A neutral Bi vacancy in rucklidgeite (PbBi2Te4) (28 atoms per supercell, pure elements as reference) was studied in PET-OMAD-S (machine-learned potential) (remark: doubtful: it includes the strain energy of another functional's geometry), where its defect formation energy equals 2.10 eV.
Sn2TeS2Se (space group Cm) was studied in PBE+D3(BJ), where its volume equals 25.4 Å^3/atom.
Within rigid-ion Morse (force field), the (100) surface of ZrO2 (space group P42/nmc) (8.9 Å film) (remark: doubtful) is found to have a surface energy of 2.47 J/m^2. Experiment gives ZrO2 (tetragonal, P42/nmc) a mean surface energy of 0.9 J/m² (powder, nanostructure, surface enthalpy, nanocrystalline, area from XRD crystallite size, oxide melt solution calorimetry).
A neutral lattice vacancy in Si (32 atoms per supercell, pure elements as reference) was studied in modified Tersoff (force field), where its defect formation energy equals 2.82 eV. As measured, Si (Fd-3m) has a vacancy formation energy of 3.6 eV (EPR).
Within DFT-PBE, the (001) face of Y2CdZrO6 (space group P21/c) (8.6 Å thick layer) is found to have an average nearest-neighbor distance ⟨d_NN⟩ of 2.110 Å, a film thickness (nucleus to nucleus) of 7.385 Å and a minimum interatomic distance of 1.934 Å.
A (001) film of PtCu2Al2 (about 13 Å thick ({110} on the underlying tetragonal axes), with Co for the outermost Cu) was studied in PBE+rVV10L, where its vacuum work function equals 4.27 eV.
Within PET-MAD-S 1.6 (machine-learned potential), a neutral native O interstitial in Ag3O4 (space group P21/c) (Ag-rich environment, 28 atoms per supercell) is found to have a defect formation energy of 1.43 eV.
P-site Ge in Al3PAs2 (space group P3m1) (biaxial ε_∥ = +1.2% in (0001) ({111} in cubic indices), 1/4 substitution) was studied in DFT-PBEsol, where its calculated largest energy gap near the Fermi level equals 1.055 eV and its calculated occupied-unoccupied gap equals 0.000 eV.
Be2Zn4TeS2Se3 (space group Cm) was studied in PET-OMat-S (machine-learned potential), where its S-wave velocity of the polycrystalline material equals 2.640 km/s and its Debye characteristic temperature from elastic data equals 316.1 K.
A neutral native Ag interstitial in Ag (cell size N_atoms = 27) was studied in SCC-DFTB (tight binding), where its density of electronic states g(E) within roughly 0.4 eV on either side of the Fermi level equals 0.349 states/eV per atom.
Within DFT-r2SCAN, β′-ZnAg is found to have a density of electronic states g(E) within roughly 0.4 eV on either side of the Fermi level of 0.242 states/eV per atom.
CrMo3C2N2 (space group P-6m2) was studied in DFT-PBEsol, where its B_0 equals 372 GPa.
A neutral Si vacancy in naquite (FeSi) (Si-rich environment, 32 atoms per supercell) was studied in DFT-PBEsol, where its defect formation energy equals 3.37 eV.
Within PW91, the (010) face of NiSi (space group Pmmn) (4.9 Å thick layer) is found to have a vacuum work function of 4.66 eV. As measured, NiSi (Pnma) has a work function of 4.82 eV.
SrPbHfTiO6 (space group Pmmm) was studied in DFT-PBEsol, where its average bond length from Pb to its 12 closest atoms equals 2.843 Å.
The (100) face of Cs2S3 (space group Cmc21) (7.8 Å thick layer) was studied in DFT-PBE, where its CBM depth below vacuum equals 2.43 eV.
YSc2N3 (space group P-3m1) was studied in SevenNet-0 (machine-learned potential), where its c44 equals 105.0 GPa.
Within DFT-PBEsol, the (11-20) face of wurtzite GaSb (space group P63mc) (6.5 Å thick layer) is found to have a calculated minimum direct band gap of 0.884 eV. In experiments on GaSb (P63mc), the band gap is 0.84 eV (nanostructure, monochromated valence EELS onset).
Within DFT-PBE, a (110) film of NiPt (about 8 Å thick ({100} on the underlying cubic axes), with Au for the outermost Pt) is found to have a total magnetic moment per atom of 0.42 Bohr magnetons per atom.
Ag2PdSn (space group Pmmn) was studied in DFT-r2SCAN, where its calculated VBM–CBM gap equals 0.00 eV.
The (001) face of Ti2HfCN2 (space group Immm) (13.9 Å thick layer) was studied in DFT-PBEsol, where its density of electronic states g(E) within roughly 0.2 eV on either side of the Fermi level equals 0.401 states/eV per atom.
Within DFT (LDA), a neutral C interstitial in TiAg (space group P4/nmm) (cell size N_atoms = 32) is found to have a density of electronic states g(E) within roughly 0.4 eV on either side of the Fermi level of 0.602 states/eV per atom.
Within PBEsol+D3(BJ), Li-site Ag (site 1 of 2) in Li6CuAl (space group P-6m2) (16.7% Ag doping) is found to have a density of electronic states g(E) within roughly 0.4 eV on either side of the Fermi level of 0.324 states/eV per atom.
Co-site Cu in CoP3 (space group Im-3) (1 in every 8 substituted) was studied in DFT-PBE, where its cell length a equals 7.759 Å, its average bond length at the dopant site (6 nearest neighbors) equals 2.337 Å and its relative change in mean atomic volume equals 1.596 %.
Within PET-OMAD-S (machine-learned potential), the (010) face of TiIrSi2 (space group P21/m) (8.0 Å thick layer) is found to have a surface energy of 1.58 J/m^2.
The (11-20) surface of alpha-GeTe (space group R3m) (8.3 Å film) was studied in DFT-PBEsol, where its E_vac − E_VBM equals 4.61 eV.
Within DFT-PBEsol, ordered AlP0.5As0.5 (space group Pmc21) is found to have a volume of 21.6 Å^3/atom.
Mg3NiO4 (space group Pm-3m) was studied in DFT-PBEsol (remark: not the ground state), where its density of electronic states g(E) within roughly 0.4 eV on either side of the Fermi level equals 0.209 states/eV per atom, its degree of spin polarisation around E_F equals -9.13 % and its enthalpy of mixing ΔH_mix from the Fm-3m end members MgO and NiO equals -23.78 meV per atom.
Within DFT-r2SCAN, the (11-20) face of wurtzite GaAs (4.1 Å thick layer) is found to have an average nearest-neighbor distance ⟨d_NN⟩ of 2.388 Å, a film thickness (nucleus to nucleus) of 2.421 Å and a minimum interatomic distance of 2.388 Å.
MoSSe (space group P-3m1) was studied in PBE0@PBE, where its calculated minimum direct band gap equals 2.199 eV.
Within DFT-r2SCAN, Zr2Pt2SiGe3 (space group Pm) is found to have a density of electronic states g(E) within roughly 0.4 eV on either side of the Fermi level of 0.382 states/eV per atom.
anatase IrO2 was studied in DFT-PBEsol, where its density of electronic states g(E) within roughly 0.4 eV on either side of the Fermi level equals 0.525 states/eV per atom.